[r2SCAN] RbLiS (space group P-6m2): mean atomic volume = 25 A^3/atom; vs experimental value: RbLiS (P4/nmm): volume = 23.67 Å³/atom (diffraction)
[LDA] Heusler GaCo2Ta, -3.6% (001) biaxial strain: DOS within ~0.2 eV of E_F = 0.890 states/eV per atom, avg. Fermi velocity v_F = 2.207 10⁵ m/s, spin polarization around the Fermi energy = 17.36 %, largest local spin magnetic moment μ_spin = 0.452 μB
[r2SCAN] CsKCaH4 (space group I4mm): effective mass of electrons = 0.79 m0
[LDA] MgSr2P2 (space group Cmc21): hole effective mass m_h* harmonically averaged over directions = 0.511 m0
[MACE-MPA-0 (machine-learned potential)] LiZrPtIn (space group F-43m), +1% biaxial strain in the (001) plane: ΔE vs. the undeformed cell = 1.839 meV atom⁻¹, half-trace of the in-plane stress tensor (compression negative) = 1.689 GPa
[HSE06] Al2BiLaO6 (space group Imm2), uniaxially strained by +3% along [100]: lowest q = 0 optical phonon frequency ν_opt (minus sign if imaginary) = 33.18 cm⁻¹
[LDA] Pt2NbMg (space group P4/mmm): mean atomic volume = 15 A^3/atom
[r2SCAN] Ga2InPSb2 (space group P3m1): mean atomic volume = 28 A^3/atom
[vdW-DF-C09] rutile GeO2 (space group P42/mnm): theoretical band gap = 1.5 eV; vs experimental value: band gap = 4.68 eV (rutile)
[HSE06] VWSi2 (space group P4mm): mean atomic volume = 13 A^3/atom
[PBEsol] CdPt3 (space group P4/mmm): elastic constant C13 = 187.4 GPa, elastic constant C33 = 292.3 GPa, elastic constant C44 = 72.73 GPa, free-carrier plasma energy averaged over all directions = 6.107 eV, ω_p (basal plane) = 6.916 eV, ħω_p,c = 4.026 eV
[PBEsol] GaRh2B2 (space group I4/mmm): bulk modulus K = 232 GPa
[GFN1-xTB (tight binding)] ordered In0.2Ga0.2Al0.6P (space group Imm2), -0.5% (001) biaxial strain: mean atomic volume = 22 A^3/atom
[PBEsol] Rb2BiSbO4 (space group C2), -3% uniaxial strain along [100]: lowest q = 0 optical phonon frequency ν_opt (minus sign if imaginary) = 53.13 cm⁻¹, direction-averaged optical dielectric constant = 3.938, long-wavelength index of refraction (isotropic average) = 1.984
[r2SCAN] AgCuSi2N2O2 (space group Pm): hole effective mass m_h* harmonically averaged over directions = 0.701 m0
[BEEF-vdW] ordered In0.5Al0.5Sn (space group P4/mmm) (remark: without LO-TO splitting): ω_max(Γ) = 176 cm⁻¹
[PBEsol] Al3PdIr2Zr3 (space group P-62m): electron-phonon resistivity at 300 K = 53 micro-ohm cm
[HSE06] NaMg2InSeS3 (space group Cm): theoretical band gap = 3.4 eV
[LDA+SOC] Pd3Zr2Mg (space group P4/mmm): theoretical band gap = 0.0 eV
[r2SCAN+D3(BJ)-ATM] RhAsSe (space group P213): formation energy per atom = -0.7 eV atom⁻¹
[PBEsol] WNi6Zn (space group P4/mmm), -1% biaxial strain in the (001) plane: lowest q = 0 optical phonon frequency ν_opt (minus sign if imaginary) = 135.6 cm⁻¹
[HSE06] CoW (space group Pmma): lowest q = 0 optical phonon frequency ν_opt (minus sign if imaginary) = 58.44 cm⁻¹
[HSE06] Al9Mo2Ti (space group Fmmm): lowest q = 0 optical phonon frequency ν_opt (minus sign if imaginary) = 121.4 cm⁻¹
[HSE06] AlNb2 (space group Fmmm): DOS within ~0.2 eV of E_F = 0.524 states/eV per atom, avg. Fermi velocity v_F = 5.620 10⁵ m/s